Calculated properties

Formula, Space group, Case, Theory, Remark, Result, observed
Ag2 Co1 Cu1, "Ama2, #40", uniaxial strain ε = +1% along [010], PBEsol, -, density of states N(E) averaged over approximately E_F ± 0.2 eV 0.740 states/eV per atom; degree of spin polarisation around E_F -57.00 %; largest atomic spin magnetic moment 1.556 μ_B; strain energy E_s 0.388 meV atom⁻¹; axial stress under uniaxial loading (tensile positive) 0.875 GPa, -
alpha-molybdenum diboride, "P6/mmm, #191", "+1.5% shear, axes [0001] and [11-20]", MACE-MPA-0 (machine-learned potential), -, lowest q = 0 optical phonon frequency ν_opt (minus sign if imaginary) 316.5 cm-1, -
N5 Sc3 Y2, "C2/m, #12", -, r2SCAN, -, calculated bandgap energy 0.4 eV, -
InSbSeTe2, R3m, -, LDA, without LO-TO splitting, highest optical phonon frequency at Γ 177 cm-1, -
CsCl-type ScAg, -, -, PBE, -, volumetric mass density 6.245 g/cm^3; avg. NN distance r_NN 2.977 angstrom; a-axis length 3.438 angstrom; average distance from the Sc site to its 8 nearest neighbors 2.977 angstrom, "a = 3.412 Å (CsCl type, 298 K)"
Fe4 Si2 Zr1, "P42/mnm, #136", -, PBE, -, V/N 13 Å3/atom, -
Co3 Ir3 Mo1 Ti1, "P-4m2, #115", -, revTPSS, -, density of states N(E) averaged over approximately E_F ± 0.2 eV 0.594 states/eV per atom, -
Li2 Nb1 O6 Sb1, "R3, #146", -, WC, -, calculated bandgap energy 2.9 eV, -
Ge2 S1 Te1, "Cm, #8", under biaxial strain of -2% in the (100) plane, PBEsol, doubtful, m_e* 0.17 m_e, -
Cr1 Ga4, "C2/m, #12", under biaxial strain of +2% in the (001) plane, PBEsol, -, net magnetic moment μ 0.0 μ_B/atom, -
yttrium platinum bismuth (YPtBi), "F-43m, #216", uniaxial strain ε = -2% along [111], optB88-vdW, -, lowest q = 0 optical phonon frequency ν_opt (minus sign if imaginary) 114.0 cm-1, -
Au2CuIn, P4/mmm, -, PBE, -, density of states N(E) averaged over approximately E_F ± 0.2 eV 0.301 states/eV per atom; average Fermi velocity 11.45 10⁵ m/s, -
Ag1 Cu2 Sn1, "Pmm2, #25", uniaxial strain ε = -1.5% along [001], PBEsol, -, calculated bandgap energy 0.0 eV, -
O6 Pb1 Sr2 Ti1, "P4mm, #99", -, SevenNet-l3i5 (machine-learned potential), -, B_0 58 GPa, -
Hf1 O9 Sr3 Ti1 Zr1, "Amm2, #38", "biaxially strained by +1.5% in the (100) plane, cell otherwise fixed", LDA, -, hole conductivity effective mass (directional harmonic mean) 1.369 m_e; strain energy E_s 7.229 meV atom⁻¹; mean biaxial stress (tension positive) 6.080 GPa, -
Ag1 Al1 Co1 Sb1, "Pmn21, #31", -, PBEsol, -, density of states N(E) averaged over approximately E_F ± 0.2 eV 0.561 states/eV per atom, -
Bi1 Na1 O6 Zr2, "R3, #146", under biaxial strain of +1% in the (10-10) plane, MACE-MPA-0+D3(BJ) (machine-learned potential), -, V/N 14 Å3/atom, -
S4 Sn1 W1, "P3m1, #156", -, LDA, doubtful: it includes the strain energy of another functional's geometry, enthalpy of formation -0.5 eV/atom, -
CuSeS, Pca21, +2% biaxial strain in the (001) plane, PBE, -, longest Se–X distance (X = first-shell neighbor) 2.215 angstrom; out-of-plane strain normal to (001) -2.016 %, -
S7 Se1 Sn2 V2, "P3m1, #156", -, r2SCAN, doubtful: it includes the strain energy of another functional's geometry, enthalpy of formation -0.7 eV/atom, -
B1 H8 Li1 O7, "P-1, #2", -, PBE+D3(BJ), -, V/N 8 Å3/atom, -
HfTiO4, P-4m2, -, PBEsol, doubtful: it includes the strain energy of another functional's geometry, enthalpy of formation -3.4 eV/atom, "HfTiO4 (orthorhombic alpha-PbO2 type, disordered, Pbcn): formation enthalpy -2034 kJ/mol (powder, 298 K, oxide-melt solution calorimetry with tabulated oxide enthalpies)"
Ca1 O5 Sn1 V1, "C2/c, #15", -, PBE+U, -, a-axis length 7.077 angstrom; lattice constant b 9.288 angstrom; length of lattice vector c 7.377 angstrom; cell angle beta (conventional cell) 114.8 °, -
SnSeTe, P-3m1, -, PBE+D3(BJ), -, enthalpy of formation -0.1 eV/atom, -
Ag1 F3 Rb1, "Pm-3m, #221", initialized in Pm-3m symmetry, LDA, -, B_0 82 GPa, -
Hf1 Mo2 Re1 S8, "P3m1, #156", -, r2SCAN, -, density of states N(E) averaged over approximately E_F ± 0.4 eV 0.219 states/eV per atom; degree of spin polarisation around E_F 33.86 %; largest atomic spin magnetic moment 0.647 μ_B, -
Mo2TiN3, P2/m, -, PBEsol, -, V/N 10 Å3/atom, -
Ga1 In1, "Pm-3m, #221", -, PBEsol, -, enthalpy of formation 0.1 eV/atom, -
Pb2HfRuO6, I4/m, -, MACE-MPA-0 (machine-learned potential), without LO-TO splitting, highest optical phonon frequency at Γ 721 cm-1, -
Cd1 Mg1 Se2, "P3m1, #156", -, LDA, -, hole conductivity effective mass (directional harmonic mean) 0.313 m_e, -
Ag1 In2, "I4/mmm, #139", at p = 1.5 GPa, PBE, -, density of states N(E) averaged over approximately E_F ± 0.2 eV 0.428 states/eV per atom; average Fermi velocity 11.56 10⁵ m/s, -
Ag1 In4, "I4/mmm, #139", -, PET-OMat-S (machine-learned potential), doubtful: it relaxed to a cell whose proportions differ from the given one's by over 8%, B_0 37 GPa, -